Simulation summary

r2SCAN+rVV10 gives AgFeS₂ (P4̄m2) a calculated bandgap energy of 0.44 eV. In the lab, AgFeS2 (I-42d) shows a band gap of 0.88 eV (nanostructure, optical measurements on nanowire ensembles).
DFT-r2SCAN predicts that NaSr₃Zn₅ (Fdd2) has a calculated bandgap energy of 0.00 eV.
DFT-HSE06 predicts that BaAg₂PbSe₄ (I222) has a calculated bandgap energy of 0.17 eV.
DD-r2SCANH with spin-orbit coupling predicts that RbCdCl₃ (P4/mmm) has a calculated bandgap energy of 5.69 eV.
DFT-HSE06 predicts that Pb₂Cl₃F (C2) has a calculated bandgap energy of 4.53 eV.
DFT-HSE06 gives Te₂O₂F₄ (P2₁/c) a calculated bandgap energy of 5.08 eV.
DFT-HSE06 predicts that Li₂WS₄ (I4̄2m) has a calculated bandgap energy of 2.65 eV.
DFT-PBE predicts that LaAlGe (I4₁md) has a calculated bandgap energy of 0.00 eV. In experiments on it, the band gap is 0 eV (a metal, no gap).
r2SCANh gives KRhS₂ (R3̄m) a calculated bandgap energy of 2.03 eV.
r2SCANh gives TiO2 (P-31m) a calculated bandgap energy of 3.14 eV. Experimentally, TiO2 (phase not stated) has a band gap of 3.03 eV (0 K, direct).
DFT-r2SCAN predicts that LiCaVO₄ (P1) has a calculated bandgap energy of 4.07 eV.
r2SCAN+U gives Na₃Fe₅O₉ (P1) a calculated bandgap energy of 2.48 eV.
DFT-HSE06 predicts that CsKF2 (Fd-3m) has a calculated bandgap energy of 7.50 eV.
r2SCAN+U gives K2Ni3O2(AsO4)2 (R-3m) a calculated bandgap energy of 0.00 eV.
r2SCAN+U predicts that Ag₃Ti₂F₁₄ (P1̄) has a calculated bandgap energy of 0.32 eV.
DFT-r2SCAN predicts that Dy₄MgBi₅ (P3̄m1) (remark: 4f levels left out) has a calculated bandgap energy of 0.00 eV.
DFT-r2SCAN predicts that TiTa₂VC₄ (I4/mmm) has a calculated bandgap energy of 0.00 eV.
DFT-r2SCAN predicts that Mg₃N₂ (P4̄m2) has a calculated bandgap energy of 2.18 eV. As measured, Mg3N2 (Ia-3) has a band gap of 2.8 eV.
HSEsol gives TlBiSe₂ (R3̄m) a calculated bandgap energy of 0.39 eV.
DFT-PBE gives CuS (P6₅22) a calculated bandgap energy of 0.00 eV.
DFT-PBE predicts that filled skutterudite PrFe₄P₁₂ (remark: 4f levels left out) has a calculated bandgap energy of 0.00 eV. As measured, PrFe4P12 (Im-3) has a band gap of 0 eV (filled skutterudite, a metal, no gap).
DFT-HSE06 gives LiSiB (F4̄3m) a calculated bandgap energy of 0.68 eV.
DFT-r2SCAN predicts that BaPtSb (P6̄m2) has a calculated bandgap energy of 0.00 eV. Experiment gives BaPtSb (P-6m2) a band gap of 0 eV (a metal, no gap).
DFT-HSE06 gives CuGaSi2As4 (I-42m) a calculated bandgap energy of 0.63 eV.